crystal  space group  theory  remark  result  expt.
Mn2CoNi9  P-3m1  PBEsol  -  C13 112.7 GPa; C33 413.7 GPa; C44 93.68 GPa; largest local magnetic moment (spin contribution) 3.202 μ_B; Poisson's ratio (Voigt–Reuss–Hill average) 0.283; polycrystalline P-wave velocity 6.261 km s⁻¹  -
TiZn2Si  P4/mmm  LDA  -  C13 85.76 GPa; C33 233.0 GPa; C44 92.35 GPa; Poisson's ratio (Voigt–Reuss–Hill average) 0.246; polycrystalline P-wave velocity 6.310 km s⁻¹; polycrystalline shear wave velocity 3.664 km s⁻¹  -
Fr₂NaH₃  No. 139  PBEsol  -  C13 3.73 GPa; C33 26.71 GPa; C44 8.45 GPa; Poisson's ratio (Voigt–Reuss–Hill average) 0.155; polycrystalline P-wave velocity 2.104 km s⁻¹; polycrystalline shear wave velocity 1.345 km s⁻¹  -
BaLa₂TiO₆  No. 146  r²SCAN  -  C13 61.13 GPa; C33 90.55 GPa; C44 29.22 GPa; Poisson's ratio (Voigt–Reuss–Hill average) 0.343; polycrystalline P-wave velocity 4.946 km s⁻¹; polycrystalline shear wave velocity 2.419 km s⁻¹  -
Cu₂AuIn  No. 123  r²SCAN  -  C13 122.9 GPa; C33 140.1 GPa; C44 62.73 GPa; Poisson's ratio (Voigt–Reuss–Hill average) 0.378; polycrystalline P-wave velocity 3.863 km s⁻¹; polycrystalline shear wave velocity 1.711 km s⁻¹  -
MgGaAl  No. 107  PBEsol  -  C13 45.12 GPa; C33 101.7 GPa; C44 20.10 GPa; direction-averaged Drude plasma frequency 9.718 eV; basal-plane Drude plasma energy ħω_p 10.28 eV; c-axis unscreened plasma energy 8.493 eV  -
ordered Cd₀.₈Hg₀.₂Se₀.₂Te₀.₈  No. 119  HISS  -  C13 38.73 GPa; C33 57.93 GPa; C44 23.05 GPa; Poisson's ratio (Voigt–Reuss–Hill average) 0.338; polycrystalline P-wave velocity 3.312 km s⁻¹; polycrystalline shear wave velocity 1.639 km s⁻¹  -
In₃GaAl₂As₆  No. 115  PBEsol  -  C13 48.44 GPa; C33 90.77 GPa; C44 42.23 GPa; Poisson's ratio (Voigt–Reuss–Hill average) 0.280; empirically estimated Vickers hardness 4.916 GPa; polycrystalline P-wave velocity 4.606 km s⁻¹  -
YScInAl  No. 99  PBEsol  -  C13 65.01 GPa; C33 86.67 GPa; C44 64.60 GPa; Poisson's ratio (Voigt–Reuss–Hill average) 0.307  -
Cr₂InB  No. 194  PBEsol  -  C13 112.8 GPa; C33 279.5 GPa; C44 121.0 GPa; largest local magnetic moment (spin contribution) 0.306 μ_B; Poisson's ratio (Voigt–Reuss–Hill average) 0.240; polycrystalline P-wave velocity 6.317 km s⁻¹  -
Na₂TaBiO₆  No. 146  PBEsol  -  C13 92.24 GPa; C33 186.6 GPa; C44 64.73 GPa; Poisson's ratio (Voigt–Reuss–Hill average) 0.279; polycrystalline P-wave velocity 5.558 km s⁻¹; polycrystalline shear wave velocity 3.079 km s⁻¹  -
Hf2O  P-3m1  r²SCAN  -  C13 123.5 GPa; C33 326.1 GPa; C44 124.4 GPa; Poisson's ratio (Voigt–Reuss–Hill average) 0.252; polycrystalline P-wave velocity 5.037 km s⁻¹; polycrystalline shear wave velocity 2.901 km s⁻¹  -
ZrRu₂Zn  No. 123  BEEF-vdW  -  C13 146.7 GPa; C33 227.5 GPa; C44 91.79 GPa; Poisson's ratio (Voigt–Reuss–Hill average) 0.326; polycrystalline P-wave velocity 5.274 km s⁻¹; polycrystalline shear wave velocity 2.682 km s⁻¹  -
Ti₄Cd₃  No. 191  PBEsol  -  C13 72.35 GPa; C33 174.2 GPa; C44 43.21 GPa; largest local magnetic moment (spin contribution) 0.376 μ_B; Poisson's ratio (Voigt–Reuss–Hill average) 0.299; polycrystalline P-wave velocity 4.999 km s⁻¹  -
ordered In₀.₂Ga₀.₄Al₀.₄P  No. 160  PBEsol  -  C13 42.87 GPa; C33 162.2 GPa; C44 39.11 GPa; Poisson's ratio (Voigt–Reuss–Hill average) 0.268; empirically estimated Vickers hardness 6.728 GPa; polycrystalline P-wave velocity 6.231 km s⁻¹  -
HfVSe₃Te  No. 156  rVV10  -  C13 20.96 GPa; C33 46.76 GPa; C44 14.49 GPa; largest local magnetic moment (spin contribution) 1.383 μ_B; Poisson's ratio (Voigt–Reuss–Hill average) 0.306  -
MoNi₂Zn  No. 123  PBEsol  -  C13 169.0 GPa; C33 270.2 GPa; C44 142.6 GPa; Poisson's ratio (Voigt–Reuss–Hill average) 0.298; polycrystalline P-wave velocity 5.975 km s⁻¹; polycrystalline shear wave velocity 3.205 km s⁻¹  -
Al₂CS  No. 115  r²SCAN  -  C13 83.13 GPa; C33 201.3 GPa; C44 92.36 GPa; Poisson's ratio (Voigt–Reuss–Hill average) 0.246; polycrystalline P-wave velocity 9.118 km s⁻¹; polycrystalline shear wave velocity 5.289 km s⁻¹  -
La₂Hf₂O₅Se₂  No. 139  PBEsol  -  C13 82.95 GPa; C33 159.4 GPa; C44 36.62 GPa; Poisson's ratio (Voigt–Reuss–Hill average) 0.305; polycrystalline P-wave velocity 5.137 km s⁻¹; polycrystalline shear wave velocity 2.721 km s⁻¹  -
ordered BeCd₀.₅Zn₀.₅Te₂  No. 156  PBEsol  -  C13 28.25 GPa; C33 115.9 GPa; C44 19.06 GPa; Poisson's ratio (Voigt–Reuss–Hill average) 0.293; polycrystalline P-wave velocity 3.868 km s⁻¹; polycrystalline shear wave velocity 2.092 km s⁻¹  -
NbW₃  No. 123  HISS  -  C13 192.1 GPa; C33 528.8 GPa; C44 109.6 GPa; Poisson's ratio (Voigt–Reuss–Hill average) 0.314; polycrystalline P-wave velocity 5.372 km s⁻¹; polycrystalline shear wave velocity 2.797 km s⁻¹  -
TlNaCdSnS₄  No. 82  PBEsol  -  C13 21.96 GPa; C33 22.86 GPa; C44 10.79 GPa; Poisson's ratio (Voigt–Reuss–Hill average) 0.368; polycrystalline P-wave velocity 2.908 km s⁻¹; polycrystalline shear wave velocity 1.330 km s⁻¹  -
ordered In₀.₈Ga₀.₂P  No. 82  PBEsol  -  C13 54.37 GPa; C33 101.5 GPa; C44 46.93 GPa; Poisson's ratio (Voigt–Reuss–Hill average) 0.283; empirically estimated Vickers hardness 5.361 GPa; polycrystalline P-wave velocity 5.002 km s⁻¹  -
Li₂BaHfO₄  No. 121  PBEsol  -  C13 41.47 GPa; C33 108.8 GPa; C44 18.89 GPa; Poisson's ratio (Voigt–Reuss–Hill average) 0.327; polycrystalline P-wave velocity 4.366 km s⁻¹; polycrystalline shear wave velocity 2.213 km s⁻¹  -
silver aluminum telluride  No. 166  PBEsol  -  C13 53.19 GPa; C33 89.94 GPa; C44 26.41 GPa; direction-averaged Drude plasma frequency 3.804 eV; basal-plane Drude plasma energy ħω_p 3.700 eV; c-axis unscreened plasma energy 4.004 eV  -
vanadium aluminum carbide  No. 166  PBEsol  -  C13 95.82 GPa; C33 327.8 GPa; C44 35.25 GPa; Poisson's ratio (Voigt–Reuss–Hill average) 0.310; polycrystalline P-wave velocity 7.481 km s⁻¹; polycrystalline shear wave velocity 3.923 km s⁻¹  V2AlC (211 MAX phase, P63/mmc): Poisson's ratio 0.2; V2AlC (P63/mmc): longitudinal speed of sound 7.989 km/s (polycrystal, ultrasonic speeds of sound), transverse speed of sound 4.913 km/s (polycrystal, ultrasonic speeds of sound)
Lu2GaAl2N5  I-4m2  PBEsol  -  C13 136.6 GPa; C33 199.8 GPa; C44 47.34 GPa; Poisson's ratio (Voigt–Reuss–Hill average) 0.355; polycrystalline P-wave velocity 5.712 km s⁻¹; polycrystalline shear wave velocity 2.708 km s⁻¹  -
HgAlTeI  No. 156  PBEsol  doubtful: it relaxed to a cell whose proportions differ from the given one's by over 8%  C13 6.53 GPa; C33 17.26 GPa; C44 5.68 GPa; Poisson's ratio (Voigt–Reuss–Hill average) 0.252; polycrystalline P-wave velocity 2.164 km s⁻¹; polycrystalline shear wave velocity 1.246 km s⁻¹  -
RePtMo₂S₈  No. 187  rVV10  -  C13 16.31 GPa; C33 55.70 GPa; C44 11.94 GPa; largest local magnetic moment (spin contribution) 0.397 μ_B; Poisson's ratio (Voigt–Reuss–Hill average) 0.307  -
InSiCN  No. 156  PBEsol  -  C13 80.29 GPa; C33 421.9 GPa; C44 72.61 GPa; Poisson's ratio (Voigt–Reuss–Hill average) 0.259; empirically estimated Vickers hardness 14.91 GPa; polycrystalline P-wave velocity 7.369 km s⁻¹  -
ordered Mg₀.₂Zn₀.₈Te  No. 82  PBEsol  -  C13 38.18 GPa; C33 64.99 GPa; C44 27.43 GPa; Poisson's ratio (Voigt–Reuss–Hill average) 0.310; polycrystalline P-wave velocity 3.743 km s⁻¹; polycrystalline shear wave velocity 1.965 km s⁻¹  -
SnSi5C6  P3m1  PBEsol  -  C13 60.29 GPa; C33 502.4 GPa; C44 127.9 GPa; Poisson's ratio (Voigt–Reuss–Hill average) 0.192; empirically estimated Vickers hardness 23.61 GPa; polycrystalline P-wave velocity 10.02 km s⁻¹  -